First-principles data

Compound & Space group & Case & Functional & Remark & Result & experimental value \\
\hline
Mg$_{2}$ZnO$_{3}$ & I4/mmm & biaxially strained by -1.6% in the (001) plane & DFT (PBEsol) & without LO-TO splitting & top zone-centre optical mode 552 1/cm & - \\
M'-YTaO$_{4}$ & - & [010] axis strained uniaxially by +1% & DFT (PBE) & doubtful: the k-points may have missed a band edge, or a crossing of bands & average electron effective mass 1.91 m_0 & - \\
ScSbSe$_{3}$ & - & 2D form & r2SCAN meta-GGA & doubtful & electron affinity χ 3.84 eV & - \\
β-tin Ge & - & - & r2SCAN+rVV10 & - & atomic volume 18.4 Å3/atom & Ge (Fd-3m): volume = 22.63 Å³/atom (diffraction) \\